DFT results

[PET-MAD-S 1.6 (machine-learned potential)] hexagonal BaCdOPo (P6_3mc, hexagonal), (10-10) plane strained biaxially by +2.25%, remaining dimensions unchanged: E_strain = 8.326 meV per atom, ⟨σ_∥⟩ (tension positive) = 1.923 GPa
[HSE06] orthorhombic cadmium metasilicate (Ibam, orthorhombic): computed direct gap E_g,dir = 4.472 eV; vs experiment: CdSiO3 (P21/c): band gap 5.1 eV (powder, 10 K, synchrotron UV-VUV luminescence excitation edge)
[r2SCAN] tetragonal W5Nb3 (P-4m2, tetragonal), lattice fixed to that of W5Mo3: room-temperature resistivity = 40.9 μΩ cm
[MACE-MPA-0 (machine-learned potential)] monoclinic KRbLaYS4 (P2/m, monoclinic): formation energy from the elements = -1.89 eV/atom
[HSE06] orthorhombic antimony phosphate (Cmcm, orthorhombic): average volume per atom = 14.0 Å^3/atom
[LDA] KYO2 (P63/mmc): average volume per atom = 15.1 Å^3/atom
[PBEsol] tetragonal In5N4As (I-4m2, tetragonal): average volume per atom = 17.6 Å^3/atom
[HSE06] rhombohedral ScCd3AlO6 (R3m, rhombohedral), external pressure of 8 GPa: lowest zone-center optical phonon frequency (negative if imaginary) = 11.27 cm⁻¹